First-principles data

monoclinic GaInAuCa (space group C2/m, no. 12), P = 4.5 GPa by r2SCAN => DOS near E_F (about ±0.2 eV) 0.284 states/eV per atom
hexagonal Ga₂Rh₃Ba (space group P6/mmm, no. 191) by HSE06 (remark: doubtful: differences from other cells or methods may come from unequal k-meshes, smearings or other settings) => DOS near E_F (about ±0.2 eV) 0.293 states/eV per atom
orthorhombic AgPdO₂ (space group Pmmm, no. 47) by rev-vdW-DF2 => DOS near E_F (about ±0.2 eV) 0.444 states/eV per atom, mean Fermi velocity ⟨v_F⟩ 3.205 10⁵ m/s
tetragonal Fe₂NbZr (space group P4/mmm, no. 123) by r2SCAN => DOS near E_F (about ±0.2 eV) 0.815 states/eV per atom, mean Fermi velocity ⟨v_F⟩ 3.725 10⁵ m/s, degree of spin polarisation around E_F 6.02 %, maximum atom-resolved spin moment 1.703 Bohr magnetons
orthorhombic Zn₃Ca₂ (space group Immm, no. 71) by r2SCAN => DOS near E_F (about ±0.2 eV) 0.537 states/eV per atom, unscreened plasma energy averaged over polarisation directions 4.885 eV, mean ρ_0 × λ over crystal directions 13.91 10⁻¹⁶ Ω m²
rhombohedral NiIr₄Si₂ (space group R-3m, no. 166), ε_biax = +4.5% in the (0001) plane, all other strains zero by LAK => DOS near E_F (about ±0.2 eV) 0.620 states/eV per atom
HfZrCS (space group P63mc) by HSE06 => DOS near E_F (about ±0.2 eV) 0.171 states/eV per atom
orthorhombic CuTi (space group Pmma, no. 51) by v2-sregTM => DOS near E_F (about ±0.2 eV) 0.967 states/eV per atom, mean Fermi velocity ⟨v_F⟩ 3.040 10⁵ m/s, degree of spin polarisation around E_F 0.39 %, maximum atom-resolved spin moment 0.250 Bohr magnetons
trigonal AgAsSe (space group P-3m1, no. 164), in the unit cell of CuAsSe by r2SCAN+D3(BJ) => DOS near E_F (about ±0.2 eV) 0.334 states/eV per atom
rhombohedral RhMgBa₂ (space group R3m, no. 160) by optB88-vdW => DOS near E_F (about ±0.2 eV) 1.000 states/eV per atom, mean Fermi velocity ⟨v_F⟩ 2.614 10⁵ m/s
rhombohedral Ti₂TaN₃ (space group R32, no. 155) by r2SCAN => DOS near E_F (about ±0.2 eV) 0.752 states/eV per atom, unscreened plasma energy averaged over polarisation directions 4.447 eV, Drude ħω_p (ab-plane component) 4.790 eV, ω_p ∥ c 3.667 eV, mean ρ_0 × λ over crystal directions 8.764 10⁻¹⁶ Ω m², basal-plane resistivity scaling figure of merit (ρ_0λ) 7.353 10⁻¹⁶ Ω m²
tetragonal Cu₄Ni (space group I4/m, no. 87) by LDA => DOS near E_F (about ±0.2 eV) 0.425 states/eV per atom
rhombohedral AgMnF₆ (space group R-3, no. 148), in the unit cell of ReAgF₆ by r2SCAN => DOS near E_F (about ±0.2 eV) 0.448 states/eV per atom, degree of spin polarisation around E_F -99.93 %, maximum atom-resolved spin moment 2.586 Bohr magnetons
tetragonal AuLaAs (space group I4₁md, no. 109) by AM05+SOC => DOS near E_F (about ±0.2 eV) 0.576 states/eV per atom
hcp Ni (space group P6₃/mmc, no. 194) by r2SCAN+SOC => DOS near E_F (about ±0.2 eV) 1.611 states/eV per atom, maximum atom-resolved spin moment 0.734 Bohr magnetons, maximum on-site orbital magnetic moment (absolute value) 0.050 Bohr magnetons [observed: Ni (fcc, Fm-3m): ordered moment = 0.6 μB (for Ni, 0 K, neutron diffraction)]
tetragonal CuLi₂ (space group I4/mmm, no. 139), in the unit cell of Ag₂Cu by PBEsol => DOS near E_F (about ±0.2 eV) 0.400 states/eV per atom, mean Fermi velocity ⟨v_F⟩ 6.594 10⁵ m/s, unscreened plasma energy averaged over polarisation directions 6.679 eV, Drude ħω_p (ab-plane component) 7.090 eV, ω_p ∥ c 5.771 eV, mean ρ_0 × λ over crystal directions 9.611 10⁻¹⁶ Ω m²
tetragonal Al₃Mo₄Ti (space group I4/mmm, no. 139), in the unit cell of TiCu₄Al₃ by LDA => DOS near E_F (about ±0.2 eV) 1.047 states/eV per atom
Cr2Co (space group Fd-3m), -1.5% biaxial strain in the (111) plane, other dimensions held by HSE06 (remark: doubtful: the average over energy may be far from the value at the Fermi level itself, and can even change the other way) => DOS near E_F (about ±0.2 eV) 0.470 states/eV per atom
rhombohedral Al₄Ni (space group R-3m, no. 166) by PBEsol => DOS near E_F (about ±0.2 eV) 0.418 states/eV per atom, unscreened plasma energy averaged over polarisation directions 7.761 eV, Drude ħω_p (ab-plane component) 7.471 eV, ω_p ∥ c 8.310 eV, mean ρ_0 × λ over crystal directions 8.329 10⁻¹⁶ Ω m², basal-plane resistivity scaling figure of merit (ρ_0λ) 8.955 10⁻¹⁶ Ω m²
tetragonal AgAu₂Mg₃ (space group P4/mmm, no. 123) by HSE06 => DOS near E_F (about ±0.2 eV) 0.251 states/eV per atom
tetragonal ZnLu₂Mg (space group P4/mmm, no. 123) by PBEsol+SOC => DOS near E_F (about ±0.2 eV) 0.939 states/eV per atom, mean Fermi velocity ⟨v_F⟩ 2.546 10⁵ m/s
tetragonal In₂Au (space group I4/mcm, no. 140) by r2SCAN => DOS near E_F (about ±0.2 eV) 0.345 states/eV per atom, unscreened plasma energy averaged over polarisation directions 6.965 eV, Drude ħω_p (ab-plane component) 7.126 eV, ω_p ∥ c 6.630 eV, mean ρ_0 × λ over crystal directions 12.04 10⁻¹⁶ Ω m², basal-plane resistivity scaling figure of merit (ρ_0λ) 11.63 10⁻¹⁶ Ω m²
cubic SnCuMg₂ (space group F-43m, no. 216) by WC => DOS near E_F (about ±0.2 eV) 0.426 states/eV per atom
orthorhombic Co₅IrNb₂ (space group Amm2, no. 38) by HISS => DOS near E_F (about ±0.2 eV) 0.306 states/eV per atom
tetragonal YB₂C₂ (space group P4/mbm, no. 127) by LDA => DOS near E_F (about ±0.2 eV) 0.182 states/eV per atom
trigonal PtTi₂S₂Se₄ (space group P3m1, no. 156), in the unit cell of Sn₂PtS₂Se₄ by LDA => DOS near E_F (about ±0.2 eV) 0.491 states/eV per atom
rhombohedral PtSrBaSi (space group R3m, no. 160) by SCAN => DOS near E_F (about ±0.2 eV) 0.771 states/eV per atom, mean Fermi velocity ⟨v_F⟩ 3.223 10⁵ m/s
hexagonal ZnHf₄O₂S (space group P-6m2, no. 187) by HSE06 => DOS near E_F (about ±0.2 eV) 0.488 states/eV per atom
rhombohedral PtNi (space group R-3m, no. 166), +1.5% biaxial strain parallel to (10-10) by PBEsol => DOS near E_F (about ±0.2 eV) 1.500 states/eV per atom, mean Fermi velocity ⟨v_F⟩ 3.305 10⁵ m/s, degree of spin polarisation around E_F -65.98 %, maximum atom-resolved spin moment 0.779 Bohr magnetons, strain energy per atom 7.428 meV per atom, average in-plane normal stress (+ tensile, − compressive) 5.906 GPa [observed: unstrained Ni0.5Pt0.5 (alloy, Fm-3m): ordered moment = 0.28 μB (for Ni, magnetic diffuse neutron scattering)]
Lu2B3C (space group Imm2) by HSE06 => DOS near E_F (about ±0.2 eV) 0.176 states/eV per atom
ScPd2Zn2 (space group P-3m1) by PBEsol => DOS near E_F (about ±0.2 eV) 0.503 states/eV per atom, unscreened plasma energy averaged over polarisation directions 5.252 eV, Drude ħω_p (ab-plane component) 5.252 eV, ω_p ∥ c 5.252 eV, mean ρ_0 × λ over crystal directions 11.31 10⁻¹⁶ Ω m², basal-plane resistivity scaling figure of merit (ρ_0λ) 11.46 10⁻¹⁶ Ω m²
orthorhombic SnCoFeMn (space group Pmmm, no. 47), in the unit cell of MnCoRuSn by PBEsol+SOC => DOS near E_F (about ±0.2 eV) 1.288 states/eV per atom, maximum atom-resolved spin moment 3.002 Bohr magnetons, maximum on-site orbital magnetic moment (absolute value) 0.043 Bohr magnetons